{"formula": "CoPt3Ge4 (cobalt platinum germanide)", "sg": "Pm", "case": "biaxially strained by +1.6% in the (010) plane", "xc": "DFT-PBE", "V/N [A^3/atom]": 16.1}
{"formula": "Al3PAs2", "sg": "I-4m2", "case": "under uniaxial strain of +2.25% in the [100] direction", "xc": "DFT (LDA)", "V/N [A^3/atom]": 21.9}
{"formula": "TiGeSi", "sg": "F222", "case": "-0.5% biaxial strain in the (001) plane", "xc": "DFT-PBE", "V/N [A^3/atom]": 15.1}
{"formula": "InAlN2", "sg": "Pmn21", "case": "at 1.5 GPa", "xc": "DFT-PBE", "V/N [A^3/atom]": 13.0}
{"formula": "CoPtAl", "sg": "F-43m", "xc": "EAM (force field)", "V/N [A^3/atom]": 15.5}
{"formula": "Ir3Te5Se", "sg": "Cm", "xc": "LAK", "V/N [A^3/atom]": 24.5}
{"formula": "ordered InP0.4As0.6", "sg": "R3m", "xc": "DFT-PBEsol", "V/N [A^3/atom]": 27.1}
{"formula": "Ca2ScNbO6 (calcium scandium niobium oxide)", "sg": "Pmm2", "xc": "DFT-PBE", "V/N [A^3/atom]": 13.7}
{"formula": "Ni4GeSi3", "sg": "R3", "case": "-1% biaxial strain in the (0001) plane", "xc": "DFT-PBEsol", "V/N [A^3/atom]": 11.5}
{"formula": "rutile ruthenium oxide", "xc": "vdW-DF2", "V/N [A^3/atom]": 11.4, "experiment": "volume 10.46 Å³/atom (diffraction)"}
{"formula": "ordered PdSe0.75S1.25", "sg": "R3", "case": "biaxially strained by +1% in the (10-10) plane", "xc": "DFT-r2SCAN", "V/N [A^3/atom]": 18.6}
{"formula": "4H-carbon", "xc": "LAK", "V/N [A^3/atom]": 5.7, "experiment": "C (Fd-3m): volume 5.67 Å³/atom (diffraction)"}
{"formula": "CuPt-ordered InGaSb2", "sg": "R3m", "case": "+2% uniaxial strain along [11-20]", "xc": "PET-OMat-S (machine-learned potential)", "V/N [A^3/atom]": 33.6}
{"formula": "MnPdPt2Ni4 intermetallic", "sg": "Pmm2", "xc": "PET-OMat-S (machine-learned potential)", "V/N [A^3/atom]": 13.0}
{"formula": "LiMn11O17 (lithium manganese oxide)", "sg": "R3m", "xc": "PBE+U", "V/N [A^3/atom]": 13.5}
{"formula": "ordered Sc0.5Al0.5N", "sg": "Pna2_1", "xc": "DFT (LDA)", "remark": "doubtful: it relaxed to a cell whose proportions differ from the given one's by over 8%", "V/N [A^3/atom]": 11.4}
{"formula": "Cd2SSe", "sg": "P3m1", "xc": "DFT-PBE", "V/N [A^3/atom]": 27.9}
{"formula": "NaAgSe (sodium silver selenide)", "sg": "P4/nmm", "xc": "rev-vdW-DF2", "V/N [A^3/atom]": 23.4}
{"formula": "SbB2N3", "sg": "Fmm2", "xc": "rev-vdW-DF2", "V/N [A^3/atom]": 11.3}
{"formula": "GaSb3As4", "sg": "R3m", "xc": "MACE-MPA-0 (machine-learned potential)", "V/N [A^3/atom]": 31.9}
{"formula": "Ga2AlP3", "sg": "I-4m2", "case": "+0.75% biaxial strain in the (001) plane", "xc": "MACE-MPA-0 (machine-learned potential)", "V/N [A^3/atom]": 21.0}
{"formula": "WTiCN", "sg": "P2/m", "xc": "DFT-PBEsol", "V/N [A^3/atom]": 9.8}
{"formula": "ordered Ta0.5Nb0.5Co2", "sg": "P-6m2", "case": "biaxially strained by +1% in the (0001) plane", "xc": "PET-OMat-S (machine-learned potential)", "V/N [A^3/atom]": 12.8}
{"formula": "cubic lanthanum aluminum oxide", "sg": "Pm-3m", "case": "biaxially strained by -2.4% in the (111) plane", "xc": "DFT-PBEsol", "V/N [A^3/atom]": 10.3, "experiment": "unstrained LaAlO3 (Pm-3m): volume 11.11 Å³/atom (diffraction)"}